Crystal  Space group  Theory  V/N [Å³ per atom]  experiment
popovite (Cu5As2O10)  -  PBEsol  11.5  -
FeB-type TiSi  -  r2SCAN  14.7  -
Y2ScGaAl2N6  C2  PBEsol  11.2  -
In4AsSbP2  Amm2  PBE  29.6  -
NaAu2  P63/mmc  PET-MAD-S 1.6 (machine-learned potential)  20.4  NaAu2 (Fd-3m): volume = 20.16 Å³/atom (diffraction)
BaSrHf2O6  Fm-3m  r2SCAN  14.1  -
SnSi4C5  R3m  PET-OMat-S+D3(BJ) (machine-learned potential)  11.3  -
NbMoSe4  Pmma  PBE+D3(BJ)  20.3  -
Bi2Sb2S3Se3  Cm  PET-OMat-S+D3(BJ) (machine-learned potential)  26.1  -
LiH  Fm-3m  r2SCAN  8.1  volume = 8.45 Å³/atom (diffraction)
W2Ag  P-3m1  SevenNet-l3i5 (machine-learned potential)  16.5  -
Al3InGa4As8  P3m1  PET-MAD-S 1.6 (machine-learned potential)  23.5  -
Hg8Se3STe4  P3m1  LDA  30.4  -
MoSiC2  R3m  MACE-MPA-0 (machine-learned potential)  11.7  -
Li2GeO3  Cmc21  MACE-MPA-0 (machine-learned potential)  11.1  volume = 10.66 Å³/atom (diffraction)
α-GeSe  -  LDA  21.3  volume = 22.91 Å³/atom (diffraction)